Simulation summary

Formula & Symmetry & System & Functional & Result & experimental value \\
\hline
Co$_{3}$Hf$_{2}$Si & P6$_{3}$/mmc, no. 194 & - & DFT (r2SCAN) & volume 13.4 Å³ per atom & - \\
Na2FeC5N6H4O3 & Pnnm & -1% biaxial strain in the (001) plane & DSH & calculated smallest direct gap 6.100 eV & unstrained Na2FeC5N6H4O3 (Pnnm): optical gap = 2.45 eV (single crystal, along a, 100 K, polarized absorption) \\